DFT results

We ran hybrid DFT (HSE06) on Ca7BeNb8F48 in P1 and found that its V/N is 19 Å³ per atom.

We ran DFT (r2SCAN) on ZrTaRu2 in Fm-3m and found that its calculated density is 11.98 g/cm³, its formation energy ΔEcp relative to the most competing phases is 57 meV/atom, its energy of cohesion is 7.08 eV atom⁻¹ and its DOS at the Fermi level is 0.74 per eV per atom.

We ran r²SCAN+rVV10 on CuInZrSe2S in P-3m1 and found that its total magnetic moment per atom is 0.0 Bohr magnetons per atom.

We ran DFT (r2SCAN) on Pb2HfO6 in P2/c and found that its total magnetic moment per atom is 0.0 Bohr magnetons per atom.

We ran band alignment in G0W0 (on r²SCAN's bands) on the (100) surface of KNa3Ga4Te8 in P422 and found that its G0W0 ionization potential is 6.34 eV, its EA (G0W0) is 4.96 eV, its E_CBM − E(H⁺/H₂) at pH 7 (G0W0, vacuum energy scale) is -0.93 eV, its G0W0 driving force for oxygen evolution at pH 7 is 1.09 eV and its limiting driving force for water splitting at pH 7 on the most stable surface (G0W0) is -0.93 eV.

When the (213) surface of Tl4SeCl2 in I-42d is calculated with r²SCAN+rVV10, the surface energy per unit area is 0.3 J/m^2.

We ran DFT (r2SCAN) on BaTb2O4 in P21/m and found that its V/N is 16 Å³ per atom.

When LaY3Hf2Ta2N10 in Pm is calculated with DFT (r2SCAN), the calculated density is 8.83 g/cm³ and the energy of cohesion is 6.88 eV atom⁻¹.

We ran DFT (r2SCAN) on the (110) surface of CsCl-type RuSi in Pm-3m (remark: on (110), O next to Si, H to Ru) and found that its dissociative adsorption barrier of gas-phase H2O (r2SCAN) is 0.63 eV, its Ea(H2O* dissociation, r2SCAN) is 0.99 eV, its H2O dissociation TS energy (r2SCAN) is 0.63 eV and its H2O dissociated-state energy with the fragments next to each other (r2SCAN meta-GGA) is -0.60 eV.

We ran r²SCAN, for its lowest face on Ba5Ag6C32 in P2/m and found that its surface energy is 0.24 J/m^2 and its electron work function is 2.55 eV.

We ran DFT (r2SCAN) on RbCa2Mo2ReO12 in P2/c and found that its calculated density is 4.67 g/cm³, its formation energy ΔEcp relative to the most competing phases is 26 meV/atom and its energy of cohesion is 5.71 eV atom⁻¹.

When gallia in C2/m is calculated with hybrid DFT (HSE06), the V/N is 10 Å³ per atom.

We ran r²SCANh on Hf23TiO24N16 in Pmm2 and found that its total magnetic moment per atom is 0.0 Bohr magnetons per atom.

We ran DFT (r2SCAN) on the (0001) face of Ti4PbC3 in P63/mmc and found that its E_vac − EF is 4.7 eV.

We ran DFT (r2SCAN) on NbRuB2 in Pnma and found that its V/N is 11 Å³ per atom.

We ran DFT (LDA) on ScVFe2 in Fm-3m (compare: elements) and found that its LDA equilibrium volume is 12.19 Å³ per atom, its E_form calculated within the LDA is -0.145 eV atom⁻¹ and its largest atomic magnetic moment in the local density approximation is 0.00 μB.

We ran DFT-PBEsol on Mg2InTaO6 in R3 and found that its V/N is 11 Å³ per atom.

We ran the study of a defect (r²SCAN, against HSE06's band edges) on a vacant O site in CaY2O4 in Pnma and found that its E_f(V_O) at EF = E_VBM + Eg/2 in the O-poor limit is -1.78 eV.

We ran r²SCAN+U+rVV10 on the (0001) face of Mn13Ge2I24 in P-3 and found that its surface energy per unit area is 0.1 J/m^2.

When Li8Ba3Sr3Si4N12 in P2 is calculated with an estimate of Ce³⁺'s light (PBEsol ΔSCF and a learned potential's force constants), the estimated Ce³⁺ Stokes shift is 0.27 eV and the estimated FWHM of each of the two Ce³⁺ emission bands at room temperature is 215 meV.

We ran DFT (r2SCAN) on CaSb2O4 in C2/m and found that its total magnetic moment per atom is 0.0 Bohr magnetons per atom.

We ran r²SCAN+rVV10 on KNa2BiTe3 in P213 and found that its bulk modulus K is 18 GPa.

When the (001) face of Zn2InTaN4 in I-42m is calculated with r²SCAN+rVV10, the surface energy per unit area is 1.9 J/m^2.

We ran DFT (r2SCAN) on the (13-2) face of K3Na2Ag3Sn4O12 in C2/m and found that its surface energy per unit area is 0.7 J/m^2.